crystal  space group  theory  result  measured
Ca2PuZrN4  P2/m  DFT (r2SCAN)  number of electrons in occupied 2p states per N atom 4.3; N 2p-band center vs. VBM (occupied states) -2.58 eV  -
URh6Si4  #187  DFT (r2SCAN)  optical absorption per unit volume of a small spherical particle in water between 400 and 700 nm 13 μm²/μm³; optical absorption per unit volume of a small spherical particle in water between 700 and 1350 nm 4.2 μm²/μm³  -
PbMnPuO5  #15  r2SCAN+U  magnitude of the Mn spin magnetic moment with spin-orbit coupling 3.86 μ_B; magnitude of the Pu spin magnetic moment with spin-orbit coupling 2.12 μ_B; total spin magnetization with SOC 6.89 μB per formula unit  -
PbS  #11  r2SCAN+rVV10  volume per atom 29.1 Å3/atom  PbS (Fm-3m): volume 26.15 Å³/atom (diffraction)
Tl-1212 TlSr2YCu2O7  -  r2SCAN+U  zz component of the Y electric-field-gradient tensor in its principal axis system -2.86 ×10²¹ V/m²; EFG asymmetry parameter η at the Y site 0.00; zz component of the Cu electric-field-gradient tensor in its principal axis system -7.79 ×10²¹ V/m²; EFG asymmetry parameter η at the Cu site 0.00; magnitude of the Cu quadrupole coupling constant 41.4 MHz; position of the highest-frequency peak in the copper NQR spectrum 20.7 MHz  -
MoO2Br2  #25  hybrid DFT (HSE06)  computed minimum vertical gap between the valence and conduction bands 1.54 eV; computed band gap including spin-orbit coupling 1.42 eV  -
Sr3Mn2WO9  #164  r2SCAN+U  CIELAB lightness L* 48; a* value 5; yellowness (b*) 16; CIELAB chroma C* 16  -
CrRh4Pt  #47  DFT (r2SCAN)  N(E_F) including spin-orbit coupling 1.15 per eV per atom; cohesive energy with SOC 5.03 eV atom⁻¹  -
Ta2O2(SO4)3  #33  DFT (r2SCAN)  m_e* (DOS) 15 m0; effective density of states at the conduction band edge at 300 K 1.5e+21 per cm³; energy of the next conduction band above the lowest one 0.00 eV; m_h 33 m0; valence-band density-of-states effective mass 18 m0; effective density of states at the valence band edge at 300 K 2e+21 per cm³  -
Rh2AuSn  #225  DFT (r2SCAN)  compression modulus 194 GPa  -
Sr5Mg24  #217  DFT (r2SCAN)  nearest-neighbour spacing d(Mg–Mg) 2.97 Å; nearest-neighbour Sr–Mg distance 3.39 Å  -
Ag5AuZn2  Pbam  DFT (r2SCAN)  zz component of the Zn electric-field-gradient tensor in its principal axis system 0.78 ×10²¹ V/m²; EFG asymmetry parameter η at the Zn site 0.05; magnitude of the Zn quadrupole coupling constant 2.30 MHz; position of the highest-frequency peak in the zinc NQR spectrum 0.689 MHz  -
Ca4Cu3Ge  #25  DFT (r2SCAN)  partial DOS of Ca 3d states at E_F per eV and Ca atom 0.46; partial DOS of Cu 3d states at E_F per eV and Cu atom 0.064; partial DOS of Ge 4s states at E_F per eV and Ge atom 0.019; partial DOS of Ge 4p states at E_F per eV and Ge atom 0.42  -
TaZn  #123  DFT (r2SCAN)  number of electrons in occupied 5d states per Ta atom 4.4; occupied Ta 5d band centre relative to E_F -1.91 eV; number of electrons in occupied 3d states per Zn atom 9.9; occupied Zn 3d band centre relative to E_F -7.21 eV  -
PbZrO3  #74  DFT (r2SCAN)  number of electrons in occupied 6s states per Pb atom 1.9; Pb 6s-band center vs. VBM (occupied states) -5.78 eV; number of electrons in occupied 6p states per Pb atom 0.9; Pb 6p-band center vs. VBM (occupied states) -3.23 eV; number of electrons in occupied 4d states per Zr atom 1.8; Zr 4d-band center vs. VBM (occupied states) -3.45 eV  -
Mg3AgZn2  #65  DFT (r2SCAN)  ε_2 at 0.5 eV excluding the intraband (Drude) term 65; ε_2 at 0.75 eV excluding the intraband (Drude) term 49; ε_2 at 1 eV excluding the intraband (Drude) term 58; ε_2 at 1.25 eV excluding the intraband (Drude) term 55; ε_2 at 1.5 eV excluding the intraband (Drude) term 33; ε_2 at 2 eV excluding the intraband (Drude) term 13  -